Computed values

Within r2SCANh, Kr (space group P63/mmc) is found to have a computed band gap of 8.77 eV. Experimentally, Kr (solid, Fm-3m) has a band gap of 11.7 eV (from Wannier series limit, n=2 and 3 lines, optical exciton series).
La5 Ru1 Se4 (space group I4/m) was studied in hybrid DFT (HSE06), where its computed band gap equals 0.00 eV.
Al1 In1 P1 Sb1 (space group P-4m2) was studied in DFT (PBEsol) (remark: doubtful: the gap is so narrow that the bands may be crossed or inverted), where its computed band gap equals 0.13 eV.
Ge1 Mn1 Sc1 (space group P-62m) was studied in HISS, where its computed band gap equals 0.00 eV.
ZrSn2S6 (space group P-31m) (P-31m order with 67% unlike pairs) was studied in HSE06+D3, where its computed band gap equals 1.61 eV.
Hf2 S5 Se1 Ti1 (space group Cm) was studied in HSE06+D3, where its computed band gap equals 1.22 eV.
A sheet of Ag2BrI was studied in MS2, where its computed band gap equals 1.99 eV.
Within HSE06+D3, As2 Se5 Sn2 (space group P-3m1) (+1.5% shear deformation between [1-100] and [0001]) is found to have a computed band gap of 0.32 eV.
Br1 Cr1 S1 (space group Pmmn) was studied in v2-sregTM, where its computed band gap equals 0.83 eV. Experimentally, it has a band gap of 1.54 eV (FeOCl-type layered, scanning tunnelling spectroscopy).
Within rSCAN, Al1 Be1 Ir1 Zr1 (space group F-43m) is found to have a computed band gap of 0.53 eV.
Within DFT (PBEsol), A15 V3Ir (biaxially strained by +2.4% in the (110) plane, cell otherwise fixed) is found to have a computed band gap of 0.00 eV. Experimentally, unstrained V3Ir (A15, Pm-3n) has a band gap of 0 eV (a metal, no gap).
Within HSE12s, As2 Pd5 Sn1 (space group Immm) (lattice fixed to that of Ni5SnAs2) is found to have a computed band gap of 0.00 eV.